crystal	space group	case	method	result	measured
NbP	No. 109	(110) slab, 5.8 Å film	PBE	vacuum work function 3.5 eV	-
ZnTe	No. 186	(10-10) slab, 3.7 Å film	PBEsol	ionization potential (IP) 5.4 eV	ZnTe (F-43m): ionisation energy 5.79 eV
AlSb	No. 36	neutral Sb vacancy, under +1.2% of biaxial strain in the (11-20) plane, 32-atom cell, Al-rich	PBE	defect formation energy 3.2 eV	-
α-Si3N4	No. 159	C substitutional on N (site 1 of 4), 1 in 16	PBEsol	theoretical largest spacing between adjacent energy levels near the Fermi level 3.516 eV; theoretical gap between the highest occupied and lowest unoccupied levels 0.754 eV	undoped Si3N4 (P31c): optical gap 5.6 eV (powder, diffuse reflectance edge)
HfNi2Si2	No. 139	(100) slab, 7.4 Å film	PBEsol	mean nearest-neighbor separation 2.339 angstrom; separation of the film's two opposite outermost atomic planes 6.024 angstrom; shortest interatomic distance 2.213 angstrom	-
Ta2NbSi6	No. 21	(001) slab, 13.2 Å film	PBEsol	vacuum work function 4.3 eV	-
SnSTe	P3m1	-	rev-vdW-DF2	electronic density of states near the Fermi level (within about 0.2 eV) 0.377 states/eV per atom	-
TaNb3	No. 225	-	PBEsol	V/N 18 A^3/atom	-